Simulation summary

Formula	Space group	Case	experiment	Method	Result
HfVB2	Pmn2_1	strained +2.25% in shear between [001] and [010]	-	PBE	computed band gap 0.00 eV
Pt2GeSi	Pmc21	-1% biaxial strain in the (001) plane	-	PBEsol	density of states within about 0.2 eV of the Fermi level 0.235 states/eV per atom; energy relative to the unstrained cell 2.704 meV/atom; mean in-plane stress, positive in tension -2.551 GPa
TaRuO4	Cmmm	-	-	PBE	density 8.318 g/cm³; mean distance to the nearest neighbour 2.008 Å; lattice constant a 6.679 Å; lattice constant b 6.731 Å; lattice constant c 3.073 Å; mean distance from the Ru site to its 6 nearest neighbours 2.050 Å
TiWN2	P-6m2	-	-	PBEsol	lattice constant a 2.867 Å; lattice constant c 5.423 Å; density 11.17 g/cm³; mean distance to the nearest neighbour 2.130 Å; shortest distance from N to its first shell of neighbours 2.119 Å; longest distance from N to its first shell of neighbours 2.160 Å
YGaN2	R-3m	-	-	WC	computed band gap 1.52 eV
Ga4Al2PAs5	Cm	+3% biaxial strain in the (100) plane	-	r²SCAN	computed smallest direct gap 0.947 eV
1T-HfS2	P-3m1	+2% biaxial strain in the (0001) plane	unstrained HfS2 (CdI2 type, P-3m1): electronic permittivity 6.2 (in the basal plane, 298 K, infrared reflectance); unstrained HfS2 (P-3m1): refractive index 2.49	PBE+D3(BJ)	lowest optical phonon at the zone centre (negative if imaginary) 146.9 cm⁻¹; mean electronic relative permittivity 8.523; long-wavelength refractive index (mean over directions) 2.919
rhombohedral beta-CuCNS	-	-	CuCNS (Pbca): volume 16.53 Å³/atom (diffraction)	PBEsol	volume 16.6 Å³/atom
KBiF4	Cmmm	-	-	PBEsol	density 4.403 g/cm³; mean distance to the nearest neighbour 2.309 Å; lattice constant a 7.952 Å; lattice constant b 8.213 Å; lattice constant c 3.743 Å; mean distance from the K site to its 6 nearest neighbours 2.623 Å
Ti2TaMoCo8	P3m1	-	-	EAM (force field)	shear modulus (Hill average) 60.39 GPa; Young's modulus (Hill average) 161.9 GPa; elastic constant C11 266.2 GPa; elastic constant C12 127.5 GPa; elastic constant C13 118.2 GPa; elastic constant C33 267.0 GPa
TiPt4Te6Se4	P3m1	-	-	rev-vdW-DF2	density of states within about 0.4 eV of the Fermi level 0.389 states/eV per atom
SrSm3Ni2O8	Amm2	-	-	PBE+U	lattice constant a 5.371 Å; lattice constant b 5.338 Å; lattice constant c 12.40 Å
Si2COS	Cc	-0.8% axial strain in the [010] direction	-	PBEsol	longest distance from O to its first shell of neighbours 1.663 Å; mean transverse strain 0.085 %
ScAlO3 perovskite	Pnma	-	density 4.28 g/cm³ (perovskite), a = 5.232, b = 7.204, c = 4.937 Å (diffraction, on the paper's own axes)	PBEsol	density 4.297 g/cm³; mean distance to the nearest neighbour 1.926 Å; lattice constant a 5.224 Å; lattice constant b 7.214 Å; lattice constant c 4.920 Å; shortest distance from Al to another atom 1.885 Å
Sr2SnTiO6	P4/mmm	-	-	PBE	volume 13.0 Å³/atom
ZrSSe	P3m1	-	-	PBE+D3(BJ)	hole mass (harmonic mean over directions) 0.320 m_e; shear modulus (Hill average) 27.46 GPa; Young's modulus (Hill average) 66.68 GPa; elastic constant C11 125.0 GPa; elastic constant C12 25.32 GPa